r2SCAN predicts that the Ca-Ag-Au-Ga compound CaAg2Au4Ga in #166 has a volume of 18.6 Å³ per atom. r2SCAN gives scandium zirconium rhodium germanide (Sc2ZrRh5Ge2) in #127 a volume of 16.3 Å³ per atom. r2SCAN gives lanthanum copper gold silicide (LaCuAuSi2) in #119 a volume of 18.3 Å³ per atom. r2SCAN gives MgAl6O10 in Cm a volume of 9.3 Å³ per atom. r2SCAN gives Ca3Ni2Ge4 in C2/m a volume of 19.6 Å³ per atom. r2SCAN predicts that the Y-Pd-Pt compound Y3PdPt2 in #65 has a volume of 21.2 Å³ per atom. r2SCAN predicts that ordered W0.75Mo0.25 in #166 has a volume of 15.8 Å³ per atom. r2SCAN+U predicts that thallium actinium cobalt oxide (TlAc2CoO6) in #99 has a volume of 15.4 Å³ per atom. r2SCAN+rVV10 gives TlPbBiCl6 in P-31c a volume of 33.3 Å³ per atom. r2SCAN predicts that scandium nickel antimonide (ScNi9Sb2) in #123 has a volume of 12.5 Å³ per atom. r2SCAN predicts that Ba2Pd6GeBi in #12 has a volume of 23.6 Å³ per atom. r2SCAN predicts that the V-Mn-Rh compound V3Mn2Rh in #123 has a volume of 13.5 Å³ per atom. r2SCAN gives copper aluminum sulfide (Cu2AlS3) in #9 a volume of 18.1 Å³ per atom. r2SCAN+U predicts that francium europium molybdenum oxide (FrEuMo2O8) in #164 has a volume of 22.5 Å³ per atom. r2SCAN+rVV10 predicts that C12H12O6P2 in #14 has a volume of 9.2 Å³ per atom. r2SCAN predicts that calcium nickel zinc arsenide (Ca2Ni4ZnAs3) in #115 has a volume of 15.9 Å³ per atom. r2SCAN gives Mg14VZn in Amm2 a volume of 21.3 Å³ per atom. r2SCAN gives Y3Cu5 in Cmcm a volume of 18.8 Å³ per atom. r2SCAN predicts that thallium chromium osmium oxide (TlCrOsO6) in #149 has a volume of 11.9 Å³ per atom. r2SCAN predicts that La2As4O9 in #2 has a volume of 16.5 Å³ per atom. r2SCAN predicts that Hf2TiIr2In3 in Amm2 has a volume of 19.0 Å³ per atom. r2SCAN+U gives cobalt gallium chromium oxide (CoGaCrO4) in #91 a volume of 10.4 Å³ per atom. Experimentally, C18H14N4O2 (P-1) has a volume of 9.62 Å³/atom (293 K, diffraction). r2SCAN+rVV10 gives C18H14N4O2 in #2 a volume of 9.0 Å³ per atom. r2SCAN predicts that the Ag-Ga-Al compound Ag6Ga3Al2 in #166 has a volume of 16.8 Å³ per atom. r2SCAN+U gives Ag3MnF8 in C222 a volume of 16.7 Å³ per atom. r2SCAN gives lanthanum yttrium aluminum oxide (LaY3Al4O12) in #155 a volume of 10.3 Å³ per atom. r2SCAN predicts that uranium platinum silicide (U2PtSi3) in #25 has a volume of 19.6 Å³ per atom. r2SCAN+rVV10 gives Mg3In2Se6 in R3 a volume of 27.7 Å³ per atom. r2SCAN gives cerium thorium oxide (Ce2ThO6) in #139 a volume of 13.8 Å³ per atom. r2SCAN predicts that cobalt copper arsenide (CoCuAs) in #129 has a volume of 13.1 Å³ per atom. r2SCAN predicts that the Ni-Cu compound NiCu5 in #8 has a volume of 11.2 Å³ per atom. r2SCAN gives the Ca-Mg-Ni compound CaMgNi10 in #47 a volume of 12.9 Å³ per atom.